First-principles data

crystal	symmetry	system	measured	functional	remark	result
tetragonal CsAgBr2	P4/nmm	-	-	DFT-r2SCAN	-	formation energy from the elements -1.4 eV/atom
orthorhombic Ti2Cr	Cmcm	-2.4% axial strain in the [010] direction	-	DFT-r2SCAN	-	cell volume per atom 15 Å³/atom
tetragonal WGeSi	P4/mmm	-	-	DFT-PBEsol	-	formation energy from the elements -0.2 eV/atom
tetragonal ordered GaP0.25As0.75	P-4m2	-	-	DFT-r2SCAN	-	bulk elastic modulus 77 GPa
monoclinic Cu2SiS3	-	-	band gap 2.56 eV (powder)	DFT-HSE06	-	computed lowest direct bandgap 2.520 eV
trigonal GaAl2BAs4	P3m1	-	-	PET-OMAD-S (machine-learned potential)	-	cell volume per atom 21 Å³/atom
monoclinic InSbS4	P2/m	-1% axial strain in the [010] direction	-	HSE06+D3	without LO-TO splitting	ω_max(Γ) 362 1/cm
CdO	Fm-3m	+0.8% biaxial strain in the (001) plane	-	DFT-HSE06	-	minimum optical phonon frequency ω_min at the Γ point (imaginary modes negative) 225.9 1/cm
orthorhombic Al3BP3As	Pmm2	-	-	PET-OMat-S+D3(BJ) (machine-learned potential)	-	cell volume per atom 18 Å³/atom
trigonal FrRbAg2Te2	P-3m1	-	-	DFT-HSE06	-	cell volume per atom 37 Å³/atom
orthorhombic NbMo3	Immm	-	-	HSE03	-	computed band gap 0.0 eV
orthorhombic Ca2ThTeS3	Amm2	-	-	DFT-PBEsol	-	polycrystalline P-wave velocity 3.921 km/s; shear sound speed (polycrystalline) 2.248 km/s; Debye temperature Θ_D from the average sound velocity 245.4 K
cubic Ag3SO4F	P-43m	-	-	r²SCAN+D4	-	minimum optical phonon frequency ω_min at the Γ point (imaginary modes negative) 21.58 1/cm; average high-frequency dielectric constant 3.449; static refractive index n(0) averaged over directions 1.857; signed birefringence (n_ε − n_ω) 0.000
trigonal ordered Rb0.5Na0.5AgTe	P-3m1	-	-	MACE-MPA-0 (machine-learned potential)	-	bulk elastic modulus 24 GPa
trigonal Ti3TeO5	P31m	-	-	r²SCAN+D3(BJ)-ATM	-	formation energy from the elements -2.8 eV/atom
orthorhombic ordered SnS0.25Se0.75	Pmmm	-	-	DFT-HSE06	-	minimum optical phonon frequency ω_min at the Γ point (imaginary modes negative) -112.8 1/cm
trigonal InGa5As6	P31m	+3% strain along the [11-20] axis, no transverse cell relaxation	-	MACE-MPA-0 (machine-learned potential)	without LO-TO splitting	ω_max(Γ) 235 1/cm
rhombohedral YInSe2	R-3m	-	-	r²SCAN+SOC	-	cell volume per atom 29 Å³/atom
monoclinic silica (SiO2)	C2	+1.5% axial strain in the [100] direction	unstrained SiO2 (P42/mnm): optical gap 8.75 eV (single crystal, 290 K, optical absorption threshold)	r²SCAN+D4	-	computed lowest direct bandgap 6.493 eV
tetragonal Au2Sn	I4/mmm	-	-	DFT-PBEsol	-	average DOS within approximately ±0.2 eV of the Fermi level 0.258 states/eV per atom; Fermi velocity averaged over the Fermi surface 11.41 10⁵ m/s; G_H 23.92 GPa; E_VRH 66.91 GPa; elastic constant C11 116.4 GPa; elastic constant C12 98.26 GPa
ZrPtS3Te	P3m1	-0.5% biaxial strain in the (0001) plane	-	HSE06+D3(BJ)	-	cell volume per atom 21 Å³/atom
delta-AuSn	P6_3/mmc	-0.5% axial strain in the [11-20] direction	unstrained AuSn (B8_1, P63/mmc): band gap 0 eV (a metal, no gap)	DFT-HSE06	-	computed band gap 0.0 eV
monoclinic LuScIn2N4	P2/m	-	-	PET-OMAD-S (machine-learned potential)	-	G_H 107.1 GPa; E_VRH 270.9 GPa; Voigt-Reuss-Hill Poisson ratio ν_VRH 0.265; polycrystalline P-wave velocity 6.252 km/s; shear sound speed (polycrystalline) 3.537 km/s; Debye temperature Θ_D from the average sound velocity 507.9 K
rhombohedral K2CaPbBr6	R3	-	-	DFT-HSE06	-	minimum optical phonon frequency ω_min at the Γ point (imaginary modes negative) 39.08 1/cm
rhombohedral VNbC2	R-3m	-	-	AM05	-	average DOS within approximately ±0.2 eV of the Fermi level 0.427 states/eV per atom; Fermi velocity averaged over the Fermi surface 4.923 10⁵ m/s
monoclinic ordered Cd0.5Hg0.25Zn0.25S0.75Se0.25	Pm	-	-	MACE-MPA-0 (machine-learned potential)	-	shear sound speed (polycrystalline) 1.736 km/s; Debye temperature Θ_D from the average sound velocity 196.9 K
rhombohedral Ga2NP	R3m	+2% axial strain in the [1-100] direction	-	DFT-r2SCAN	-	cell volume per atom 16 Å³/atom
hexagonal SrAgAs	P6_3/mmc	-	-	DFT-PBEsol	-	computed band gap 0.0 eV
orthorhombic BaYCuSe3	Cmcm	-	-	r²SCAN+D3(BJ)	-	formation energy from the elements -1.9 eV/atom
In2Al	P4/mmm	-	-	MACE-MPA-0 (machine-learned potential)	-	cell volume per atom 25 Å³/atom
Sc2ZrAgCu2Al3	Amm2	-	-	DFT-HSE06	-	cell volume per atom 18 Å³/atom
tetragonal hafnium oxide	-	at 7.5 GPa	HfO2 (P21/c) at ambient pressure: Debye temperature 484 K (polycrystal, from elastic constants, from sonic-resonance elastic moduli); HfO2 (phase not stated) at ambient pressure: Poisson's ratio 0.2	DFT-PBEsol	-	elastic constant C33 412.0 GPa; elastic constant C44 52.17 GPa; Voigt-Reuss-Hill Poisson ratio ν_VRH 0.320; polycrystalline P-wave velocity 5.834 km/s; shear sound speed (polycrystalline) 3.004 km/s; Debye temperature Θ_D from the average sound velocity 458.3 K